How well do first-principles methods describe Ca3Be6(B3O10)(BO3)2F (P63/m)?

Volume: calculated: DFT (r2SCAN) 8.69 Å³/atom | measured: 8.70 Å³/atom (153 K, diffraction)